DFT results

According to r2SCAN, Ca₂Mn₂O₆Sr [I4/mmm] has a net spin moment of 0.00 μB per atom.

According to PBEsol, HfO₅Sc₂ [Cmc2₁] (remark: doubtful) has a mh* (harmonic average over directions) of 1.181 mₑ.

According to MS2, Ni2In3 [P-3m1] (on the lattice of Pd2In3) has a computed electronic band gap of 0.00 eV.

At the WC level, delafossite CuAlO2 [R-3m] (remark: doubtful) shows a mh* (harmonic average over directions) of 1.391 mₑ. When it is measured, the hole mass is 0.6 m_e (delafossite 3R, single crystal, in the basal plane, 300 K, ARPES).

According to PBEsol, PdSi₃TiZr [Amm2] (lattice fixed to that of ZrTiNiSi₃) has an electronic DOS in a window of about ±0.2 eV centered on the Fermi energy of 0.692 states/eV per atom.

According to MACE-MPA-0 (machine-learned potential), Au₃Mn₂Rh₃ [P-4m2] has a polycrystalline shear modulus in the Voigt-Reuss-Hill approximation of 60.67 GPa, an E_VRH of 161.7 GPa, a C11 of 214.8 GPa, a C12 of 132.9 GPa, a C13 of 134.5 GPa and a C33 of 215.2 GPa.

According to PBEsol, ZnHfF6 [Fm-3m] (-3.6% biaxial strain in the (110) plane) has an atomic volume of 15.6 Å3/atom.

At the PBE level, AuScTe₂ [R3m] shows a ρ of 6.020 g cm⁻³, an average nearest-neighbor distance ⟨dNN⟩ of 2.772 angstrom, an a-axis lattice constant of 4.497 angstrom, a lattice parameter c of 23.49 angstrom and a Sc-site bond length averaged over the 4 nearest neighbours of 2.845 angstrom.

At the PBEsol level, Ba₂Ca₂MgO₈Pd₃ [P4/mmm] shows a formation energy per atom of -1.77 eV/atom.

At the PBEsol level, InPt [Pm-3m] (lattice fixed to that of InRh) shows an average nearest-neighbor distance ⟨dNN⟩ of 2.763 angstrom and a Pt-site bond length averaged over the 8 nearest neighbours of 2.763 angstrom.

At the PBEsol level, WMoIrCoCu4 [Amm2] (-1% biaxial strain in the (001) plane) shows an electronic DOS in a window of about ±0.2 eV centered on the Fermi energy of 0.979 states/eV per atom, a strain energy per atom of 2.566 meV atom⁻¹ and a mean biaxial stress (tension positive) of -3.046 GPa.

According to B3LYP, ordered Hf₀.₂₅Ti₀.₂₅Zr₀.₅O₂ [I-42m] has a computed electronic band gap of 5.39 eV.